First-principles data

| Compound | Space group | System | Theory | Remark | ω_max(Γ) [1/cm] | measured |
|---|---|---|---|---|---|---|
| TaMo₄N₅ | Amm2 | - | MACE-MPA-0 (machine-learned potential) | without LO-TO splitting | 612 | - |
| Ga₂TeS | P6₃mc | - | r2SCAN+D3(BJ) | without LO-TO splitting | 314 | - |
| SrAl₂H₂ | P3̄m1 | - | PET-OMAD-S (machine-learned potential) | without LO-TO splitting | 1278 | - |
| Ba₂SrO₃ | Immm | uniaxial strain ε = +1.5% along [010] | r²SCAN | without LO-TO splitting | 335 | - |
| La₂AgIn₃ | P3m1 | 6 GPa | r²SCAN | without LO-TO splitting | 174 | - |
| HfZrS3Te | Cm | - | HSE06+D3(BJ) | without LO-TO splitting | 323 | - |
| Ca₂MnO₂Cl₂ | I4/mmm | - | rVV10 | without LO-TO splitting | 603 | - |
| CaZn₃O₄ | R3̄m | - | rigid-ion Morse (force field) | without LO-TO splitting | 691 | - |
| MgZrZn | P4/nmm | ε_biax = +2.4% in the (001) plane | HSE06 | without LO-TO splitting | 253 | - |
| Cu5Si | R32 | - | MACE-MPA-0 (machine-learned potential) | without LO-TO splitting | 273 | - |
| Na₃TeF | Pm3̄m | +3.6% uniaxial deformation along [111], cell otherwise fixed | r²SCAN | without LO-TO splitting | 220 | - |
| NiCu2 | P-3m1 | +0.75% uniaxial strain along [11-20] | PBEsol | without LO-TO splitting | 265 | - |
| Ba₂AuAs | R3m | - | MACE-MPA-0 (machine-learned potential) | without LO-TO splitting | 120 | - |
| B₂PSb | C2/m | - | HSE12s | without LO-TO splitting | 471 | - |
| In6PSb5 | C222 | at 0.5 GPa | PBEsol | without LO-TO splitting | 289 | - |
| N | P42/mnm | at 2 GPa | r2SCAN+D3(BJ) | without LO-TO splitting | 2420 | N2 (Pa-3) at ambient pressure: highest zone-centre phonon 2328 cm⁻¹ (Raman) |